DFT results

BiSbS3 (space group Cm) was studied in r2SCAN+D3(BJ) (remark: doubtful: it includes the strain energy of another functional's geometry), where its E_form equals -0.4 eV/atom.
TlGaTi2S6 (space group Pmm2) (-0.5% uniaxial strain along [100]) was studied in GGA-PBEsol, where its calculated lowest direct band-gap energy E_dir equals 0.459 eV.
Within HSE, Al4PSb3 (space group Amm2, No. 38) is found to have a calculated VBM–CBM gap of 1.0 eV.
Ba2ZrTiO6 (space group P4/mmm) (+2% biaxial strain in the (100) plane) was studied in GGA-PBEsol, where its strain energy per atom equals 10.97 meV per atom and its half-trace of the in-plane stress tensor (compression negative) equals 6.372 GPa.
Within r²SCAN, SiGe (space group P-6m2, No. 187) (biaxially strained by +0.8% in the (0001) plane) is found to have a lowest Γ-point phonon frequency excluding acoustic modes (imaginary reported as negative) of 77.01 cm-1.
anti-CdCl2-type Cs2O (biaxially strained by -1.5% in the (0001) plane) was studied in GGA-PBEsol, where its V/N equals 33 Å³ per atom. When unstrained Cs2O (R-3m) is measured, the volume is 33.10 Å³/atom (diffraction).
Within r²SCAN, a two-dimensional (2D) nanosheet of NbAlAs2I2 (remark: doubtful) is found to have an IP of 6.0 eV.
Within r²SCAN, NiRu2Ge2Si (space group P3m1, No. 156) (at 12 GPa) is found to have a V/N of 12 Å³ per atom.
Within GGA-PBEsol, ScHf2Nb (space group Pmm2) (-1% biaxial strain in the (001) plane) is found to have a unit-cell edge length a of 3.048 Å, a b-axis lattice constant of 4.879 Å, a c-axis length of 5.536 Å, a volumetric mass density of 9.980 g/cm^3, a mean nearest-neighbor separation of 2.979 Å and a shortest Nb–neighbor distance in the first coordination shell of 2.944 Å.
Within GGA-PBEsol, a two-dimensional (2D) nanosheet of GeBiInS4 (remark: doubtful) is found to have a conduction band minimum below the vacuum level of 6.0 eV.
NbPI (space group P-6m2, No. 187) (biaxially strained by +1.5% in the (0001) plane) was studied in DFT-LDA, where its calculated VBM–CBM gap equals 0.0 eV.
rutile HfO2 was studied in GGA-PBE, where its calculated lowest direct band-gap energy E_dir equals 3.977 eV. Experimentally, HfO2 (phase not stated) has a smallest direct gap of 5.9 eV.